Simulation summary

CaZn11 (I41/amd); DFT-PBEsol; E$_f$: -0.18 eV atom⁻¹
W2NbMnLi4O12 (No. 1); DFT-r2SCAN; E$_f$: -2.43 eV atom⁻¹
Bi$_3$ScO$_6$ (R-3); DFT-r2SCAN; E$_f$: -1.81 eV atom⁻¹
P4Se4 (P21/c); r2SCAN+rVV10; E$_f$: -0.04 eV atom⁻¹
Bi$_3$OsTa$_{12}$O$_{36}$ (Cm); DFT-r2SCAN; E$_f$: -2.67 eV atom⁻¹
CoPt$_5$ (Cmmm); DFT-r2SCAN; E$_f$: -0.11 eV atom⁻¹
TiNb7 (I4/mmm); DFT-PBEsol; E$_f$: 0.02 eV atom⁻¹
CsSbTeO$_6$ (Imma); r2SCAN+rVV10; E$_f$: -1.60 eV atom⁻¹
Ti$_3$Sn$_7$O$_{20}$ (Cmmm); DFT-HSE06; E$_f$: -2.12 eV atom⁻¹
CdAu$_2$GeTe$_2$Se$_2$ (C2); r2SCAN+rVV10; E$_f$: -0.16 eV atom⁻¹
ScInN2 (Pna21); DFT-r2SCAN; E$_f$: -0.99 eV atom⁻¹
YPd$_2$Si$_2$ (I4/mmm); r2SCAN+rVV10; E$_f$: -0.99 eV atom⁻¹
rhombohedral Al$_4$C$_3$; revTPSS; E$_f$: -0.15 eV atom⁻¹; vs experiment: formation enthalpy -223.4 kJ/mol, or -0.3308 eV/atom (powder, 298.15 K, oxygen bomb combustion calorimetry)
Ca$_7$Cu$_{16}$ZnS$_{16}$ (C2); DFT-r2SCAN; E$_f$: -1.00 eV atom⁻¹
K$_2$HgO$_2$ (I4/mmm); r2SCAN+rVV10; E$_f$: -1.23 eV atom⁻¹
C14 ZrAl$_2$; DFT-r2SCAN; E$_f$: -0.61 eV atom⁻¹; vs experiment: formation enthalpy -169 kJ/mol (give or take 0.023, at 298 K, by solution calorimetry)
jeppeite (K$_2$Ti$_6$O$_{13}$); HSEsol; E$_f$: -3.15 eV atom⁻¹
Zr$_2$Ni$_2$Hg (P4/mbm); DFT-r2SCAN; E$_f$: -0.44 eV atom⁻¹
Ho3ScO6 (R-3); DFT-HSE06; E$_f$: -3.75 eV atom⁻¹
Ba$_2$CrSbO$_6$ (P6$_3$/mmc); DFT-r2SCAN; E$_f$: -2.52 eV atom⁻¹
Ca3SbBO3 (P63/mmc); DFT-r2SCAN; E$_f$: -2.60 eV atom⁻¹
Cs$_2$TeOF$_4$ (Cmcm); r2SCAN+rVV10; E$_f$: -2.52 eV atom⁻¹
Sn$_3$GeO$_5$ (P2$_1$); HSEsol; E$_f$: -1.40 eV atom⁻¹
rock-salt TlCl; r2SCAN+rVV10; E$_f$: -1.18 eV atom⁻¹; vs experiment: TlCl (Pm-3m): formation enthalpy -204.9 kJ/mol (298 K)
NaBa4CuO4(CO3)2 (I-42m); DFT-HSE06; E$_f$: -2.15 eV atom⁻¹
La$_{16}$C (P3m1); r2SCAN+rVV10; E$_f$: -0.04 eV atom⁻¹
Bi2S3 (R-3m); r2SCAN+rVV10; E$_f$: -0.42 eV atom⁻¹; vs experiment: Bi2S3 (orthorhombic, Pnma): formation enthalpy -143.1 kJ/mol, or -0.2966 eV/atom (298 K)
Pb$_3$TiO$_5$ (P2$_1$/m); DFT-r2SCAN; E$_f$: -1.96 eV atom⁻¹
Rb24La7MoSb16O48 (P-3m1); DFT-r2SCAN; E$_f$: -2.07 eV atom⁻¹
Ba7SrBi16O48 (P-31m); DFT-r2SCAN; E$_f$: -1.49 eV atom⁻¹
InTaSe$_2$ (P-6m2); DFT-r2SCAN; E$_f$: -0.75 eV atom⁻¹
YS$_2$ (C2/m); DFT-r2SCAN; E$_f$: -2.01 eV atom⁻¹